DFT results

We ran DFT-r2SCAN on L12 TiIr3 (2 GPa) and found that its cell parameter a is 3.843 angstrom, its theoretical density is 18.27 g/cm³, its nearest-neighbor distance averaged over all atoms is 2.717 angstrom, its shortest center-to-vertex distance in the Ir coordination polyhedron is 2.717 angstrom, its first-shell Ir bond distance (max.) is 2.717 angstrom and its dilatation ΔV/V is -0.618 %. In the lab, TiIr3 (AuCu3 type, Pm-3m) at ambient pressure shows a = 3.85 Å.

When AuCuPdSn (space group Ama2) is calculated with DFT-r2SCAN, the cell parameter a is 4.596 angstrom, the lattice constant b is 9.936 angstrom, the cell length c is 5.749 angstrom, the theoretical density is 12.29 g/cm³ and the nearest-neighbor distance averaged over all atoms is 2.694 angstrom.

When hexagonal lanthanum palladium arsenide La2PdAs2 (space group #194) is calculated with DFT-r2SCAN, the cell parameter a is 4.399 angstrom, the cell length c is 15.15 angstrom, the theoretical density is 6.986 g/cm³, the nearest-neighbor distance averaged over all atoms is 2.880 angstrom, the shortest center-to-vertex distance in the La coordination polyhedron is 3.106 angstrom and the first-shell La bond distance (max.) is 3.232 angstrom.

When TiAu6Sn (space group C2/m) (+1.5% biaxial strain in the (001) plane) is calculated with DFT-r2SCAN, the cell parameter a is 9.245 angstrom, the lattice constant b is 4.244 angstrom, the cell length c is 8.231 angstrom, the theoretical density is 15.47 g/cm³, the nearest-neighbor distance averaged over all atoms is 2.837 angstrom and the shortest center-to-vertex distance in the Au coordination polyhedron is 2.816 angstrom.

When hexagonal tungsten molybdenum telluride WMo2Te6 (space group #187) is calculated with r2SCAN+rVV10, the cell parameter a is 3.544 angstrom, the cell length c is 22.05 angstrom, the theoretical density is 7.903 g/cm³ and the nearest-neighbor distance averaged over all atoms is 2.724 angstrom.

We ran rVV10 on C32H30O8S2 (space group P-1) (at 1 GPa) and found that its cell parameter a is 4.919 angstrom, its lattice constant b is 10.25 angstrom, its cell length c is 13.14 angstrom, its theoretical density is 1.563 g/cm³, its nearest-neighbor distance averaged over all atoms is 1.163 angstrom and its shortest center-to-vertex distance in the C coordination polyhedron is 1.086 angstrom. As measured, C32H30O8S2 (P-1) has a = 5.055, b = 10.551, c = 13.479 Å (single crystal, 100 K, single-crystal X-ray diffraction, on the paper's own axes).

We ran DFT-HSE06 on stannite Cu2CdSnS4 (space group #121) and found that its cell parameter a is 5.618 angstrom, its cell length c is 10.91 angstrom, its theoretical density is 4.691 g/cm³, its nearest-neighbor distance averaged over all atoms is 2.378 angstrom, its shortest center-to-vertex distance in the Cu coordination polyhedron is 2.342 angstrom and its first-shell Cu bond distance (max.) is 2.342 angstrom. Experiment gives it a = 5.586 Å (298 K) and a density of 4.778 g/cm³ (stannite, 300 K, X-ray).

When ZnWO4 (space group P2/c) is calculated with DFT-PBEsol, the cell parameter a is 4.671 angstrom, the lattice constant b is 5.717 angstrom, the cell length c is 4.927 angstrom, the theoretical density is 7.905 g/cm³, the nearest-neighbor distance averaged over all atoms is 1.881 angstrom and the conventional unit-cell parameter β is 90.61 °. When it is measured, a = 4.68, b = 5.712, c = 4.933 Å (wolframite, powder x-ray diffraction, on the paper's own axes) and the density is 7.872 g/cm³ (sanmartinite (wolframite type), 298 K, X-ray density, X-ray diffraction).

When hexagonal ordered BBr1.5I1.5 (space group #174) (1 GPa) is calculated with HSE06+D3, the cell parameter a is 6.747 angstrom, the cell length c is 6.907 angstrom, the theoretical density is 3.915 g/cm³, the nearest-neighbor distance averaged over all atoms is 1.998 angstrom and the mean radius of the first coordination shell around the bromine site is 1.893 angstrom.

We ran DFT-HSE06 on chalcopyrite CuGaSe2 ((110) biaxial strain, ε = -1.6%) and found that its cell parameter a is 5.639 angstrom, its cell length c is 10.93 angstrom, its theoretical density is 5.566 g/cm³, its nearest-neighbor distance averaged over all atoms is 2.409 angstrom, its shortest center-to-vertex distance in the Ga coordination polyhedron is 2.408 angstrom and its first-shell Ga bond distance (max.) is 2.420 angstrom. As measured, unstrained CuGaSe2 (I-42d) has a = 5.618 Å. As measured, unstrained CuGaSe2 (chalcopyrite, I-42d) has a density of 5.56 g/cm³.

When orthorhombic strontium copper oxide Sr2Cu3O5 (space group #65) (ε_[100] = +0.8%, uniaxial) is calculated with DFT-r2SCAN, the cell parameter a is 3.947 angstrom, the lattice constant b is 19.25 angstrom, the cell length c is 3.471 angstrom, the theoretical density is 5.616 g/cm³, the nearest-neighbor distance averaged over all atoms is 2.044 angstrom and the shortest center-to-vertex distance in the Cu coordination polyhedron is 1.881 angstrom. In the lab, Sr2Cu3O5 (Cmmm) shows a = 3.929 Å (290 K, powder X-ray diffraction, on the paper's own axes).

We ran HSE06+D3 on monoclinic Bi4S2TeSeCl4 (space group #8) and found that its cell parameter a is 26.18 angstrom, its lattice constant b is 4.098 angstrom, its cell length c is 7.094 angstrom, its theoretical density is 5.660 g/cm³, its nearest-neighbor distance averaged over all atoms is 2.824 angstrom and its conventional unit-cell parameter β is 105.7 °.

We ran DFT-r2SCAN on monoclinic zirconium nitride Zr4N5 (space group #12) and found that its cell parameter a is 10.78 angstrom, its lattice constant b is 3.223 angstrom, its cell length c is 8.121 angstrom, its theoretical density is 6.074 g/cm³, its nearest-neighbor distance averaged over all atoms is 2.158 angstrom and its conventional unit-cell parameter β is 122.6 °.

When rhombohedral C3H12GaN (space group #160) (4 GPa) is calculated with HSE06+D3, the cell parameter a is 8.502 angstrom, the cell length c is 6.116 angstrom, the theoretical density is 1.716 g/cm³, the nearest-neighbor distance averaged over all atoms is 1.218 angstrom, the shortest center-to-vertex distance in the H coordination polyhedron is 1.088 angstrom and the first-shell H bond distance (max.) is 1.546 angstrom. As measured, C3H12GaN (R3m) at ambient pressure has a = 9.297, c = 6.665 Å (150 K, diffraction).

When trigonal TiNb3CN3 (space group #156) ((0001) biaxial strain, ε = +1.6%) is calculated with DFT-r2SCAN, the cell parameter a is 3.100 angstrom, the cell length c is 10.45 angstrom, the theoretical density is 7.263 g/cm³, the nearest-neighbor distance averaged over all atoms is 2.179 angstrom, the shortest center-to-vertex distance in the Ti coordination polyhedron is 2.118 angstrom and the first-shell Ti bond distance (max.) is 2.288 angstrom.

We ran DFT-r2SCAN on tetragonal Pt-Ag compound Pt5Ag (space group #123) and found that its cell parameter a is 2.781 angstrom, its cell length c is 12.09 angstrom, its theoretical density is 19.25 g/cm³, its nearest-neighbor distance averaged over all atoms is 2.780 angstrom, its shortest center-to-vertex distance in the Pt coordination polyhedron is 2.779 angstrom and its first-shell Pt bond distance (max.) is 2.885 angstrom.

We ran DFT-r2SCAN on tetragonal sodium uranium oxide Na4UO5 (space group #87) (ε_[001] = +2.25%, uniaxial) and found that its cell parameter a is 7.432 angstrom, its cell length c is 4.737 angstrom, its theoretical density is 5.204 g/cm³, its nearest-neighbor distance averaged over all atoms is 2.177 angstrom, its shortest center-to-vertex distance in the O coordination polyhedron is 2.017 angstrom and its first-shell O bond distance (max.) is 2.368 angstrom. In experiments on unstrained Na4UO5 (I4/m), a = 7.549, c = 4.637 Å (300 K, powder X-ray diffraction).

We ran DFT-HSE06 on monoclinic barium strontium indium arsenide Ba2SrIn2As4 (space group #12) ((001) biaxial strain, ε = +2.4%) and found that its cell parameter a is 17.16 angstrom, its lattice constant b is 4.457 angstrom, its cell length c is 7.789 angstrom, its theoretical density is 5.258 g/cm³, its nearest-neighbor distance averaged over all atoms is 2.866 angstrom and its shortest center-to-vertex distance in the In coordination polyhedron is 2.606 angstrom.

We ran DFT-PBEsol on orthorhombic tridymite (SiO2) (space group C2221) and found that its cell parameter a is 5.004 angstrom, its lattice constant b is 8.867 angstrom, its cell length c is 8.329 angstrom, its theoretical density is 2.160 g/cm³, its nearest-neighbor distance averaged over all atoms is 1.615 angstrom and its shortest center-to-vertex distance in the Si coordination polyhedron is 1.610 angstrom. When it is measured, a = 5.034, b = 8.755, c = 8.212 Å (diffraction, on the paper's own axes) and the density is 2.26 g/cm³ (α-tridymite).

When trigonal Ti-Nb-Ni-Zn compound TiNbNi2Zn2 (space group #164) ((0001) biaxial strain, ε = -1.5%) is calculated with DFT-r2SCAN, the cell parameter a is 4.190 angstrom, the cell length c is 5.183 angstrom, the theoretical density is 8.196 g/cm³, the nearest-neighbor distance averaged over all atoms is 2.477 angstrom, the shortest center-to-vertex distance in the Zn coordination polyhedron is 2.420 angstrom and the first-shell Zn bond distance (max.) is 2.766 angstrom.

When tetragonal Ti-Co compound Ti5Co3 (space group #123) (9 GPa) is calculated with DFT-r2SCAN, the cell parameter a is 2.941 angstrom, the cell length c is 12.40 angstrom, the theoretical density is 6.444 g/cm³, the nearest-neighbor distance averaged over all atoms is 2.546 angstrom, the shortest center-to-vertex distance in the Co coordination polyhedron is 2.533 angstrom and the first-shell Co bond distance (max.) is 2.941 angstrom.

We ran DFT-HSE06 on hexagonal SiAs2O7 (space group #176) and found that its cell parameter a is 4.867 angstrom, its cell length c is 12.63 angstrom, its theoretical density is 3.717 g/cm³ and its nearest-neighbor distance averaged over all atoms is 1.684 angstrom.

When monoclinic Sc5SiSeS3 (space group #8) ((010) biaxial strain, ε = -2.4%) is calculated with DFT-r2SCAN, the cell parameter a is 11.62 angstrom, the lattice constant b is 5.355 angstrom, the cell length c is 8.209 angstrom, the theoretical density is 3.932 g/cm³, the nearest-neighbor distance averaged over all atoms is 2.562 angstrom and the shortest center-to-vertex distance in the Si coordination polyhedron is 2.543 angstrom.

We ran DFT-r2SCAN on trigonal Cu-Ag compound Cu2Ag7 (space group #162) (6 GPa) and found that its cell parameter a is 4.849 angstrom, its cell length c is 6.781 angstrom, its theoretical density is 10.61 g/cm³, its nearest-neighbor distance averaged over all atoms is 2.727 angstrom, its shortest center-to-vertex distance in the Ag coordination polyhedron is 2.725 angstrom and its first-shell Ag bond distance (max.) is 2.888 angstrom.